Simulation summary

Calculations on Ge3SSeTe(11-20) surface (P3m1, no. 156) (9.9 Å slab) with DFT (LDA) yield a VBM depth below vacuum of 4.89 eV.

With DFT-PBEsol, we obtain for corundum-type indium oxide(0001) surface (7.3 Å slab) a VBM depth below vacuum of 6.77 eV. In experiments on In2O3 (Ia-3), the ionisation energy is 8.15 eV.

With DFT-PBEsol, we obtain for sodium nitrite(110) surface (Imm2, no. 44) (8.9 Å slab) a VBM depth below vacuum of 5.64 eV.

Calculations on a free-standing 2D crystal of hexagonal molybdenum ditelluride (thickness of 2 layers) with rev-vdW-DF2 yield a VBM depth below vacuum of 5.07 eV. When MoTe2 (P63/mmc) is measured, the ionisation energy is 4.9 eV ((0001) face, photoemission).

Calculations on a free-standing 2D crystal of 1T-platinum diselenide (1L nanosheet) with DFT (LDA) yield a VBM depth below vacuum of 5.83 eV.

Calculations on a free-standing 2D crystal of B3PN2 with DFT-PBEsol yield a VBM depth below vacuum of 4.71 eV.

With DFT-PBE, we obtain for a sheet of SnHfO3 (R-3) (2 layers) a VBM depth below vacuum of 5.01 eV.

Calculations on sodium thioarsenate(001) surface (I-43m, no. 217) (10.5 Å slab) with DFT (LDA) yield a VBM depth below vacuum of 5.97 eV.

With PW91, we obtain for rutile tin dioxide(100) surface (P4_2/mnm, no. 136) (7.2 Å slab) a VBM depth below vacuum of 7.74 eV. In the lab, SnO2 (rutile, P42/mnm) shows an ionisation energy of 8.5 eV.

Calculations on the (11-20) surface of wurtzite SiGe (P63mc) (11.9 Å film, hydrogen-capped) with DFT-PBEsol yield a VBM depth below vacuum of 4.48 eV.

With DFT-PBEsol, we obtain for the (010) surface of CdHg2Te3 (Imm2) (13.8 Å film) a VBM depth below vacuum of 5.03 eV.

Calculations on a free-standing 2D crystal of boron nitride (P-6m2, no. 187) (thickness of 2 layers) with hybrid DFT (HSE06) (remark: doubtful) yield a VBM depth below vacuum of 6.64 eV.

With optB86b-vdW, we obtain for a free-standing 2D crystal of gallium selenide (P-6m2, no. 187) (1L nanosheet) a VBM depth below vacuum of 6.01 eV. As measured, GaSe (P-6m2) has an ionisation energy of 5.4 eV (ultraviolet photoemission in ultrahigh vacuum).

With DFT (LDA), we obtain for a free-standing 2D crystal of BiSbSTe2 (R3m, no. 160) (1L nanosheet) (remark: doubtful) a VBM depth below vacuum of 5.36 eV.

Calculations on a free-standing 2D crystal of 1T-SnSSe (thickness of 3 layers) with r2SCAN+D3(BJ) (remark: doubtful) yield a VBM depth below vacuum of 6.66 eV.

With PBE+D3(BJ), we obtain for α-quartz germanium dioxide(0001) surface (P3_221, no. 154) (9.6 Å slab) a VBM depth below vacuum of 8.27 eV.

Calculations on the (010) surface of Li3Zn2SbO6 (C2/m) (13.7 Å film) with PBE0@PBE yield a VBM depth below vacuum of 7.45 eV.

Calculations on the (10-11) surface of R8 Si (R-3) (5.8 Å film, hydrogen-capped) with LAK yield a VBM depth below vacuum of 4.95 eV.

Calculations on the (101) surface of Bi2O2Se (I4/mmm) (3.7 Å film) with PBE+D3(BJ) yield a VBM depth below vacuum of 5.06 eV. In the lab, Bi2O2Se (I4/mmm) shows an ionisation energy of 5.1 eV (n-type, valence band level).

Calculations on ordered Sn0.5Ge0.5O2(001) surface (P-42_1m, no. 113) (18.3 Å slab) with DFT-PBEsol yield a VBM depth below vacuum of 5.86 eV.

With DFT-PBEsol, we obtain for a (100) thin film of sodium hydrosulfide (film thickness ~11 Å, plane indexed on the ordered lattice, Li replacing the outermost Na atoms) a VBM depth below vacuum of 5.72 eV.

With PBE+D3, we obtain for 3C-silicon carbide(110) surface (F-43m, no. 216) (9.3 Å thick hydrogen-passivated film) a VBM depth below vacuum of 5.09 eV.

With rVV10, we obtain for zinc-blende aluminum antimonide(110) surface (6.6 Å slab) a VBM depth below vacuum of 4.97 eV. In the lab, it shows an ionisation energy of 5.22 eV ((110) face).

With DFT-PBEsol, we obtain for the (100) facet of iridium cobalt silicide IrCoSi2 (P2_1, no. 4) (4.6 Å slab) a VBM depth below vacuum of 4.85 eV.

Calculations on BeGeAs2(11-20) surface (R3m, no. 160) (9.7 Å slab) with optB88-vdW yield a VBM depth below vacuum of 5.27 eV.

Calculations on the (110) facet of cadmium zinc telluride Cd2ZnTe3 (Cmc2_1, no. 36) (8.8 Å slab) with RPBE yield a VBM depth below vacuum of 5.28 eV.

Calculations on a sheet of CaCdCl4 (C2/m) (2 layers) with PBE+D3(BJ) yield a VBM depth below vacuum of 8.02 eV.

With DFT (LDA), we obtain for the (11-20) surface of Sn2GePb (P3m1) (4.6 Å film) a VBM depth below vacuum of 4.76 eV.

Calculations on Sn2SiGe3(11-20) surface (P3m1, no. 156) (8.4 Å thick hydrogen-passivated film) with DFT-PBEsol yield a VBM depth below vacuum of 4.50 eV.

Calculations on the (11-20) surface of In5P4As (R3m) (8.5 Å film) with PBE0+D3(BJ)-ATM yield a VBM depth below vacuum of 5.91 eV.

Calculations on the (001) surface of Li2PtF6 (P42/mnm) (4.6 Å film) with DFT-PBEsol yield a VBM depth below vacuum of 6.71 eV.

With r2SCAN+D3(BJ), we obtain for lithium gallium selenide(11-20) surface (R3m, no. 160) (4.1 Å slab) a VBM depth below vacuum of 6.56 eV.